Computed values

Task: estimate the r²SCAN result for Gd4N2Se3 [No. 12].
Answer: net magnetic moment μ 0.0 μB per atom

Q: What does r2SCAN+rVV10 give for yttrium tritelluride [No. 63]?
A: The calculated band-gap energy is 0.0 eV.

Task: estimate the HSE result for Cu2WO4 [P-1].
Answer: calculated band-gap energy 2.6 eV
Experimentally, Cu2WO4 (P1) has a band gap of 1.97 eV (powder, diffuse reflectance).

Q: What does HSE give for GaNaTe2 [No. 140]?
A: The calculated band-gap energy is 0.9 eV.

Task: estimate the r2SCANh result for AlGe7O32Sr16 [No. 1] (remark: the magnetic order is undecided).
Answer: maximum atomic magnetic moment μ_max 0.59 μB and μ0M 0.01 T

Task: estimate the r²SCAN result for Co2Dy2I(0001) surface [No. 194].
Answer: adsorption energy of the undissociated NH3 molecule with the r²SCAN meta-GGA -0.84 eV

Task: estimate the HSE result for O6SiSrTe [No. 149].
Answer: mean atomic volume 13 Å3/atom

Task: estimate the GGA-PBEsol result for BaMgO6SrW [No. 216].
Answer: ΔHf -2.8 eV per atom

Task: estimate the r2SCAN+rVV10 result for Hg5STe4(010) surface [No. 44].
Answer: surface energy per unit area 0.2 J/m2

Task: estimate the an optimally tuned hybrid (PBE-based) result for CuGaSeS [I212121].
Answer: short-range HFX fraction αSR (tuned) 25.5 % and Wannier spread Ω of the orbital used for tuning 3.83 Å²

Task: estimate the RPA, on RPBE's structures result for Ge2Pr3Ru2(001) surface [No. 57].
Answer: RPA adsorption energy of H -1.08 eV

Task: estimate the r2SCAN+rVV10 result for HfIn(101) surface [No. 123].
Answer: vacuum work function 4.3 eV

Q: What does r²SCAN give for Zn4Te3Se [P-43m]?
A: The net magnetic moment μ is 0.0 μB per atom.

Q: What does r2SCAN+rVV10 give for Nb21S8(110) surface [No. 87]?
A: The vacuum work function is 3.8 eV.

Task: estimate the HSE result for rhombohedral lanthanum gallate.
Answer: calculated band-gap energy 5.5 eV
Measurements on LaGaO3 (Pnma) find a band gap of 4.4 eV.

Task: estimate the r²SCAN result for CKO3Rb(102) surface [No. 14].
Answer: VBM depth below vacuum 3.9 eV